* SrVAsO6 (P312): HSE06 density 4.514 g/cm³, mean distance to the nearest neighbour 1.910 Å, lattice constant a 4.940 Å, lattice constant c 5.386 Å, mean distance from the Sr site to its 6 nearest neighbours 2.540 Å
* MgHg5Te6 (P3m1), +1.5% uniaxial strain along [11-20], other dimensions held: M06-SX computed band gap 0.34 eV
* TiO (F-43m): MACE-MPA-0 (machine-learned potential) formation energy -2.48 eV per atom [observed: TiO (Fm-3m): formation enthalpy -2.6864 eV/atom (298 K, nonstoichiometric compound)]
* C10Br22 (P-1), -1.6% biaxial strain in the (100) plane: PBEsol+D3 density of states within about 0.4 eV of the Fermi level 0.162 states/eV per atom
* TiCu3 (Pm-3m): r2SCAN density 7.561 g/cm³, mean distance to the nearest neighbour 2.646 Å, lattice constant a 3.742 Å, mean distance from the Cu site to its 12 nearest neighbours 2.646 Å
* Cu2ZnGeSe4 (I-4): r2SCAN computed band gap 0.31 eV [observed: band gap 1.38 eV (powder, diffuse reflectance)]
* COS (R3m), at 1.5 GPa: optB88-vdW computed smallest direct gap 4.371 eV
* TiNb3CN3 (P3m1), -1.2% uniaxial strain along [11-20]: PBEsol volume 10.5 Å³ per atom